DFT results

orthorhombic BaCuPb2 [Cmcm, #63], with the lattice vectors of BaCuSn2 by DFT-LDA → mean density of states in a window of roughly ±0.2 eV centred on E_F 0.447 states/eV per atom
TaIr3Ga2 [P4/mmm], at 5 GPa by r2SCAN-L → mean density of states in a window of roughly ±0.2 eV centred on E_F 0.279 states/eV per atom
HgMg7S6Se2 [P3m1] by PET-MAD-S 1.6 (machine-learned potential) (remark: without LO-TO splitting) → highest optical phonon frequency at Γ 396 1/cm
Cr8Al [I4/mmm], +1% uniaxial strain along [001] by r2SCAN meta-GGA → calculated band gap E_g 0.00 eV
tetragonal Al2Co3Fe [P4/mmm, #123], +0.5% strain applied along the [001] axis by WC → mean atomic volume 11.4 Å^3/atom
trigonal AgCu2Ni3 [P-3m1, #164] by HSEsol (remark: doubtful: the cell isn't fully relaxed) → calculated band gap E_g 0.00 eV
tetragonal NiV [P4/mmm, #123] by TM → mean density of states in a window of roughly ±0.2 eV centred on E_F 0.921 states/eV per atom, ⟨v_F⟩ 3.631 10⁵ m/s
tetragonal AlBiHfPt2Zr [I-4, #82], -2% strain applied along the [001] axis by GGA-PBEsol → hole effective mass (harmonic mean over directions) 0.698 m_0, E_strain 3.905 meV/atom, uniaxial stress σ (positive in tension) -3.006 GPa
trigonal Cd2SeTe3Zn2 [P3m1, #156] by r2SCAN meta-GGA → formation energy -0.56 eV per atom
YPd4Cu2Si [R-3m], -1.5% biaxial strain in the (0001) plane by r2SCAN meta-GGA → mean density of states in a window of roughly ±0.2 eV centred on E_F 0.435 states/eV per atom, average in-plane stress (tensile positive) -3.273 GPa
monoclinic GaIn3P3Sb [Cm, #8], -1.5% strain applied along the [010] axis by PET-OMAD-S (machine-learned potential) → mean atomic volume 25.8 Å^3/atom
cubic AlRh [P2_13, #198] by r2SCAN meta-GGA → longitudinal wave velocity of the polycrystalline aggregate 6.341 km/s, isotropic aggregate V_S 3.389 km/s, θ_D from the mean sound velocity 470.7 K
monoclinic Al3GaInSb5 [Cm, #8], under biaxial strain of -0.8% in the (001) plane by r2SCANh → calculated minimum vertical band gap 1.548 eV
orthorhombic Mo3S8V [Pmm2, #25] by r2SCAN+rVV10 → mean atomic volume 17.8 Å^3/atom
rhombohedral Au3Bi2KRb2 [R-3m, #166], strained +3% in shear between [0001] and [11-20] by r2SCAN meta-GGA → hole effective mass (harmonic mean over directions) 0.378 m_0, E_strain 0.735 meV/atom, shearing stress 0.234 GPa
orthorhombic CoCu3Hf4 [Pmm2, #25] by PET-OMat-S (machine-learned potential) → mean atomic volume 16.8 Å^3/atom
tetragonal Ag8Zr [I4/mmm, #139] by DFT-LDA → mean density of states in a window of roughly ±0.2 eV centred on E_F 0.639 states/eV per atom
fergusonite YNbO4 [C2/c], +2.25% shear strain between [100] and [010] by GLLB-SC → calculated minimum vertical band gap 6.535 eV; vs experiment: unstrained YNbO4 (C2/c): optical gap 4.4 eV (luminescence excitation spectrum)
hexagonal GaInN2Y4 [P-6m2, #187] by r2SCAN meta-GGA → unit-cell parameter a 3.532 angstrom, cell parameter along the c axis 15.18 angstrom, theoretical density 5.752 g/cm^3, ⟨d_NN⟩ 2.623 angstrom
rhombohedral CdGa4P4S [R3m, #160], +1.5% biaxial strain parallel to (10-10), zero out-of-plane strain by r2SCAN meta-GGA → calculated band gap E_g 1.65 eV
trirutile MgO6Ta2, +3% strain applied along the [110] axis by DD-RSH-CAM → calculated minimum vertical band gap 5.390 eV; vs experiment: MgO6Ta2 (P42/mnm): optical gap 4.28 eV (at an unstated temperature, from the absorption edge in transmission, on a single crystal)
trigonal GeSeZn [P3m1, #156] by DFT-LDA → θ_D from the mean sound velocity 296.7 K
orthorhombic Ag2AlZn5 [Pbam, #55], under biaxial strain of +1% in the (010) plane by vdW-DF2 → mean density of states in a window of roughly ±0.4 eV centred on E_F 0.296 states/eV per atom
rhombohedral InNTi2 [R-3m, #166] by r2SCAN meta-GGA → θ_D from the mean sound velocity 487.0 K
orthorhombic AsFe2O [Imma, #74] by GGA-PBEsol → mean density of states in a window of roughly ±0.2 eV centred on E_F 0.922 states/eV per atom, maximum spin magnetic moment on a single atom 2.371 μ_B
monoclinic Bi2ClS4Sc [C2/m, #12] by r2SCAN meta-GGA → mean Sc-site bond distance (CN = 6) 2.601 angstrom
rhombohedral Ca4Co3Ir3Pb2 [R-3m, #166], under biaxial strain of +2% in the (0001) plane by GGA-PBEsol → mean density of states in a window of roughly ±0.4 eV centred on E_F 1.004 states/eV per atom, spin polarization near the Fermi level -35.94 %, maximum spin magnetic moment on a single atom 1.216 μ_B, E_strain 8.237 meV/atom, average in-plane stress (tensile positive) 3.607 GPa
dimorphite (As4S3) [Pnma], -1% biaxial strain in the (001) plane by rev-vdW-DF2 → hole effective mass (harmonic mean over directions) 1.485 m_0, E_strain 0.309 meV/atom, average in-plane stress (tensile positive) -0.171 GPa
hexagonal CdMg7 [P-6m2, #187] by MACE-MPA-0 (machine-learned potential) → mean atomic volume 22.4 Å^3/atom
monoclinic Ag2IrMn3 [Pm, #6], under biaxial strain of -1% in the (001) plane by GGA-PBEsol → magnetization M 0.55 μB per atom
tetragonal AsMn2PPt10 [I4/mmm, #139], non-spin-polarized by HSE06 hybrid DFT → calculated band gap E_g 0.00 eV
orthorhombic Cu2FePd4Pt2 [Imm2, #44] by GGA-PBEsol → mean density of states in a window of roughly ±0.2 eV centred on E_F 0.665 states/eV per atom, spin polarization near the Fermi level -16.31 %, maximum spin magnetic moment on a single atom 3.167 μ_B